DFT results

r2SCAN run on RhRu9 (space group P-6m2), (0001) biaxial strain, ε = +1.2% finished: lattice constant a = 2.739 Å, length of lattice vector c = 21.24 Å, density = 12.18 g/cc, mean nearest-neighbor separation = 2.637 Å, shortest Ru–neighbor distance in the first coordination shell = 2.618 Å, longest Ru–neighbour distance in the first coordination sphere = 2.739 Å
PBEsol run on Cd3In2SnO8 (space group Cm), +0.8% biaxial strain in the (010) plane finished: lattice constant a = 18.54 Å, b lattice parameter = 3.448 Å, length of lattice vector c = 6.333 Å, density = 6.720 g/cc, mean nearest-neighbor separation = 2.114 Å, shortest Cd–neighbor distance in the first coordination shell = 2.143 Å
PBE run on ordered Ge0.75Si0.25 (space group P3m1) finished: lattice constant a = 4.004 Å, length of lattice vector c = 13.14 Å, density = 4.480 g/cc, mean nearest-neighbor separation = 2.444 Å, shortest Ge–neighbor distance in the first coordination shell = 2.414 Å, longest Ge–neighbour distance in the first coordination sphere = 2.499 Å
PBE run on InSc2N3 (space group C2/m), (001) biaxial strain, ε = +0.8% finished: lattice constant a = 16.89 Å, b lattice parameter = 3.266 Å, length of lattice vector c = 5.592 Å, density = 5.637 g/cc, mean nearest-neighbor separation = 2.254 Å, shortest In–neighbor distance in the first coordination shell = 2.307 Å
r2SCAN+D3(BJ) run on ordered Hf0.2Ti0.8S0.6Se1.4 (space group P3m1), (0001) biaxial strain, ε = +1.2% finished: lattice constant a = 3.588 Å, length of lattice vector c = 29.62 Å, density = 5.123 g/cc, mean nearest-neighbor separation = 2.528 Å, shortest Ti–neighbor distance in the first coordination shell = 2.435 Å, longest Ti–neighbour distance in the first coordination sphere = 2.584 Å
r2SCAN run on In3P2As (space group Pmm2) finished: lattice constant a = 4.224 Å, b lattice parameter = 12.68 Å, length of lattice vector c = 5.965 Å, density = 5.004 g/cc, mean nearest-neighbor separation = 2.573 Å, shortest As–neighbor distance in the first coordination shell = 2.623 Å
PBE run on cubic strontium titanate (space group Pm-3m), -1.5% [111] uniaxial strain finished: lattice constant a = 3.931 Å, density = 5.017 g/cc, mean nearest-neighbor separation = 2.125 Å, shortest O–neighbor distance in the first coordination shell = 1.966 Å, longest O–neighbour distance in the first coordination sphere = 1.966 Å, average lateral strain = 0.358 %; vs experimental value: unstrained SrTiO3 (Pm-3m): density 5.12 g/cm³ (293 K); unstrained SrTiO3 (cubic perovskite, Pm-3m): a = 3.905 Å (bulk)
PBEsol run on ordered Hf0.5Ti0.5CO4 (space group I-4m2), P = 1.5 GPa finished: lattice constant a = 6.255 Å, length of lattice vector c = 5.310 Å, density = 6.047 g/cc, mean nearest-neighbor separation = 1.505 Å
PBE run on InHg (space group R-3m), (0001) biaxial strain, ε = -0.75% finished: lattice constant a = 3.655 Å, length of lattice vector c = 14.07 Å, density = 9.649 g/cc, mean nearest-neighbor separation = 3.155 Å, shortest In–neighbor distance in the first coordination shell = 3.155 Å, longest In–neighbour distance in the first coordination sphere = 3.155 Å; vs experimental value: unstrained InHg (R-3m): a = 3.592, c = 13.072 Å (diffraction)
rev-vdW-DF2 run on MoPI (space group P-6m2) finished: lattice constant a = 3.402 Å, length of lattice vector c = 12.38 Å, density = 6.792 g/cc, mean nearest-neighbor separation = 2.622 Å
PBE run on ordered In0.5GaAl0.5O3 (space group Cm), -3% [100] uniaxial strain finished: lattice constant a = 12.22 Å, b lattice parameter = 3.154 Å, length of lattice vector c = 6.043 Å, density = 5.529 g/cc, mean nearest-neighbor separation = 1.895 Å, shortest Al–neighbor distance in the first coordination shell = 1.885 Å
PBE run on TmNi2Al3 (space group P6/mmm) finished: lattice constant a = 8.955 Å, length of lattice vector c = 4.055 Å; vs experimental value: a = 9, c = 4.037 Å (HoNi2.6Ga2.4 type)